| crystal | space group | system | lab value | method | remark | result |
|---|---|---|---|---|---|---|
| SnInAg5Sb | Pmm2 | neutral antimony-on-indium antisite defect, 32-site supercell, all Δμ = 0 relative to the elemental phases | - | GGA-PBEsol | - | defect formation enthalpy ΔHf 0.53 eV |
| Al2CS | R3m | (11-20) surface plane, thickness t = 5.2 Å | - | GGA-PBE | - | surface energy per unit area 1.30 J m⁻² |
| PtTe | R-3m | (11-20) surface plane, thickness t = 4.0 Å | - | WC | - | DOS near EF (about ±0.2 eV) 0.703 states/eV per atom |
| TiMoC2 | R-3m | (11-20) surface, 6.1 Å film | - | WC | - | DOS near EF (about ±0.2 eV) 0.523 states/eV per atom |
| γ-Ta2Ba4O9 | P63/m | - | - | SCAN | - | theoretical max. energy gap near EF 4.544 eV; theoretical ε(lowest unoccupied) − ε(highest occupied) 4.544 eV |
| SiGe | P-6m2 | (11-20) surface plane, H-passivated thin film, t = 9.8 Å | - | r²SCAN | - | conduction band minimum below the vacuum level 3.24 eV |
| BiSnSbSe4 | R3m | neutral tin-on-selenium antisite defect (next to 3 Bi and 3 Sb), 28-site supercell, all Δμ = 0 relative to the elemental phases | - | SCAN | doubtful: it includes the strain energy of another functional's geometry | defect formation enthalpy ΔHf 1.75 eV |
| MnFe2Co | Imma | - | - | GGA-PBEsol | - | formation energy from the elements 0.05 eV per atom |
| orthorhombic PtGe | - | - | a = 5.732, b = 3.701, c = 6.088 Å (diffraction, on the paper's own axes) | GGA-PBE | - | cell length a 5.828 Å; b 3.744 Å; c-axis length 6.184 Å; mass per unit volume 13.18 g/cm^3; average nearest-neighbor distance ⟨dNN⟩ 2.511 Å; shortest interatomic contact 2.511 Å |
| Al2AsBi | P3m1 | (11-20) surface plane, thickness t = 12.8 Å | - | B3LYP | - | valence band maximum below the vacuum level 4.89 eV |
| InPbLi2 | P4/mmm | neutral boron at an interstitial site, 32-site supercell, all Δμ = 0 relative to the elemental phases | - | PET-OMAD-S (machine-learned potential) | - | defect formation enthalpy ΔHf 2.56 eV |
| SnTaBa2O6 | P4/mmm | hydrogen atom occupying an oxygen lattice site (next to 2 Ta), 8.33% H-doped | - | GGA-PBE | - | DOS near EF (about ±0.4 eV) 0.140 states/eV per atom |
| rocksalt BiSc | - | (110) surface plane, thickness t = 10.5 Å | - | GGA-PBEsol | - | theoretical electronic band gap 0.00 eV |
| 2H-GaSb | - | (11-20) surface plane, thickness t = 6.5 Å | GaSb (P63mc): band gap = 0.84 eV (nanostructure, monochromated valence EELS onset) | PBE+D3(BJ) | - | theoretical electronic band gap 0.52 eV |
| 1T-TaS2 | - | ultrathin sheet, 1L | - | r²SCAN+D3(BJ) | - | average nearest-neighbor distance ⟨dNN⟩ 2.468 Å; vertical distance between the top and bottom atoms 3.031 Å; cell length a 3.374 Å |
| NbSb3O10 | Cm | - | - | SevenNet-0 (machine-learned potential) | - | speed of sound (shear waves, polycrystal) 2.280 km/s; Debye temperature from elastic wave velocities 314.3 K |